Calculated properties

Ba2BiInS5 [Cmc21] | DFT-HSE06 | atomic volume 28 Å3/atom [measured: volume = 27.36 Å³/atom (293 K, diffraction)]